{"compound": "rh-In2O3", "method": "PET-OMAD-S (machine-learned potential)", "remark": "without LO-TO splitting", "highest-frequency Γ mode without LO–TO splitting [1/cm]": 584, "observed": "highest zone-centre phonon = 590.3 cm⁻¹ (powder, room-temperature Raman scattering)"}